First-principles data

* Mn2Fe2HfZrSi4 (C222): r2SCAN+rVV10 magnetic moment 0.96 μB per atom
* L12 CrPt3 (Pm-3m), +1.5% biaxial strain in the (110) plane: PBEsol magnetic moment 0.66 μB per atom; vs experimental value: CrPt3 (Pm-3m): net moment 0.63 μB/atom (from the magnetisation, on an annealed alloy)
* VWSe2Te2 (P-6m2, No. 187): r2SCAN+rVV10 magnetic moment 0.17 μB per atom
* CrFe2Pd2 (Fmmm, No. 69): LDA (remark: doubtful) magnetic moment 0.57 μB per atom
* CrMn2Ru (Fm-3m, No. 225): r2SCAN magnetic moment 2.58 μB per atom
* VSeBr (P21/m, No. 11), pressure: 4 GPa: HSE06+D3 magnetic moment 0.67 μB per atom
* Na2FeBr4 (Cmmm, No. 65): PBEsol magnetic moment 0.57 μB per atom
* Heusler MnCo2Sn, -3% [110] uniaxial strain: OFR2 magnetic moment 1.26 μB per atom; vs experimental value: unstrained MnCo2Sn (Fm-3m): saturation moment per atom 1.27 μB (saturation magnetisation)
* FeRh4 (I4/m, No. 87): LDA (remark: not the ground state) magnetic moment 0.58 μB per atom
* CsCoO2 (P4/nmm, No. 129): HISS (remark: not the ground state) magnetic moment 1.00 μB per atom
* HfRuCoZn (F-43m, No. 216), lattice parameters set to HfRuCoAl values: PBEsol+SOC magnetic moment 0.00 μB per atom
* PtIrCu2 (Fm-3m), on the lattice of PtAgCu2: LDA magnetic moment 0.00 μB per atom
* Fe3CoMn2 (P4/mmm): rVV10 (remark: doubtful) magnetic moment 0.43 μB per atom
* Ti2FeIr2PdAl2 (P-4m2, No. 115), (001) in-plane biaxial strain of +1%: MN15-L magnetic moment 0.13 μB per atom
* VSTe (P3m1, No. 156): HSE06+D3(BJ) magnetic moment 0.56 μB per atom
* NiGaO3 (P63/mmc, No. 194): optB86b-vdW magnetic moment 0.20 μB per atom